Simulation summary

1. MnCuCs2S4 [No. 82]: PBE calculated least direct gap 0.34 eV
2. Cs2NaGaI6 [Fm-3m]: HSE06 calculated least direct gap 1.08 eV
3. SiClF3 [No. 160]: HSE06 calculated least direct gap 8.09 eV
4. cubic BaZrO3 [Pm-3m]: r2SCANh calculated least direct gap 4.82 eV, density 6.22 g/cm³, energy above competing phases -53 meV/atom [measured: smallest direct gap 4.89 eV (cubic perovskite, UV-visible transmittance), density 6.26 g/cm³ (pycnometry)]
5. Tl4CsF5 [No. 82]: HSE06 calculated least direct gap 3.63 eV, density 5.92 g/cm³, energy above competing phases 56 meV/atom
6. TiFeO3 [No. 2]: r2SCAN+U+rVV10 calculated least direct gap 2.02 eV
7. MnRbBr3 [No. 194]: r2SCAN+U+rVV10 calculated least direct gap 4.00 eV
8. K2BeS2O8 [No. 1]: HSE06 calculated least direct gap 6.71 eV, density 2.33 g/cm³, energy above competing phases 49 meV/atom
9. Ra2P2PoS5 [P1]: r2SCAN+D4 calculated least direct gap 2.32 eV
10. CdCN2 [R-3m]: HSEsol calculated least direct gap 3.66 eV, density 4.91 g/cm³, energy above competing phases 63 meV/atom
11. SeO2 [Ama2]: HSE06 calculated least direct gap 5.45 eV
12. Ti2SeS5 [No. 6]: HSE06 calculated least direct gap 1.09 eV, density 3.36 g/cm³, energy above competing phases 28 meV/atom
13. Pb2ZnWO6 [Imm2]: r2SCANh calculated least direct gap 3.99 eV, density 9.10 g/cm³
14. LaNaO2 [No. 15]: HSE06 calculated least direct gap 5.18 eV
15. BiTl3Te3 [No. 161]: HSE06 calculated least direct gap 1.32 eV
16. BaHgOTe [P63mc]: HSEsol calculated least direct gap 1.51 eV, calculated band gap with spin-orbit coupling 1.23 eV, density 7.29 g/cm³, energy above competing phases 93 meV/atom
17. BaIn2Se4 [P4/nbm]: HSE06 calculated least direct gap 2.77 eV [measured: BaIn2Se4 (Fddd): band gap 2.62 eV (single crystal, 11 K, optical energy gap)]
18. SrHfF6 [R-3m]: HSE06 calculated least direct gap 9.07 eV
19. Tl2SbCl5 [C2]: HSEsol calculated least direct gap 3.31 eV, calculated band gap with spin-orbit coupling 3.19 eV, density 3.97 g/cm³, energy above competing phases 32 meV/atom
20. Bi2GeTe4 [No. 166]: HSE06 calculated least direct gap 1.03 eV [measured: band gap 0.18 eV]
21. UTlO3 [No. 221]: HSE06 calculated least direct gap 3.64 eV
22. TiZnBi2O6 [No. 146]: HSE06 calculated least direct gap 4.32 eV, density 8.06 g/cm³, energy above competing phases 44 meV/atom
23. CsNbF6 [R-3]: r2SCAN0 calculated least direct gap 9.13 eV, density 3.91 g/cm³, energy above competing phases -39 meV/atom
24. SrBr2 [No. 58]: HSE06 calculated least direct gap 5.77 eV
25. Au2K2P2Se6 [No. 12]: HSE06 calculated least direct gap 1.82 eV [measured: band gap 1.93 eV (powder, 295 K, diffuse reflectance absorption edge)]
26. CaThN2 [I41/amd]: HSE06 calculated least direct gap 1.90 eV, density 7.49 g/cm³, energy above competing phases -173 meV/atom
27. H3OCoF3 [No. 161]: r2SCAN calculated least direct gap 1.98 eV
28. ZnMgB4C4 [No. 10]: HSE06 calculated least direct gap 2.03 eV, density 3.27 g/cm³, energy above competing phases 127 meV/atom
29. Fe4CoMgO8 [No. 216]: r2SCAN+U calculated least direct gap 2.07 eV
30. BiBr3 [No. 14]: HSE06 calculated least direct gap 3.47 eV
31. Ra2CsBr5 [No. 140]: PBE calculated least direct gap 4.21 eV
32. CuI [Fm-3m]: HSE06 calculated least direct gap 3.14 eV [measured: CuI (F-43m): band gap 3.1 eV (approximate value)]